Simulation summary

1. Pt1 S3 Se5 V3 in P3m1, No. 156: r2SCAN net magnetic moment 0.26 μB/atom
2. Cl6 In1 Mn1 V1 in P312, No. 149: r2SCAN density of states within about 0.2 eV of the Fermi level 0.384 states/eV per atom, spin polarisation near the Fermi level 97.19 %, largest spin moment on one atom 4.508 μB
3. Ba2 Rh2 Zn1 in R-3m, No. 166, biaxial ε<sub>∥</sub> = -2.4%, (0001) plane: PBEsol (remark: doubtful: the cells may differ in a second way, such as a distortion that only some of them made, so their differences needn't come from the stated change) density of states within about 0.2 eV of the Fermi level 0.811 states/eV per atom, mean in-plane stress, positive in tension -1.150 GPa
4. Co3 Fe2 Ni1 in C2/m, No. 12: SOGGA11 density of states within about 0.2 eV of the Fermi level 1.022 states/eV per atom, spin polarisation near the Fermi level -66.16 %, largest spin moment on one atom 2.621 μB
5. cubic perovskite cesium magnesium chloride: GW (G₀W₀@HSE06) computed band gap 7.37 eV; vs expt.: CsMgCl3 (P63/mmc): band gap 8.5 eV
6. Ba5 O1 S1 Sb2 in P4/mmm, No. 123: MACE-MPA-0 (machine-learned potential) lowest optical phonon at the zone centre (negative if imaginary) -98.03 cm⁻¹
7. Hf1 Li2 Na2 Te4 in C222, No. 21: r2SCAN lowest optical phonon at the zone centre (negative if imaginary) -33.37 cm⁻¹, mean electronic relative permittivity 2.724, long-wavelength refractive index (mean over directions) 1.650
8. hcp lead in P6<sub>3</sub>/mmc, No. 194, C2/m before relaxation: PET-OMAD-S (machine-learned potential) volume 30.0 Å³/atom; vs expt.: volume 29.31 Å³/atom (diffraction)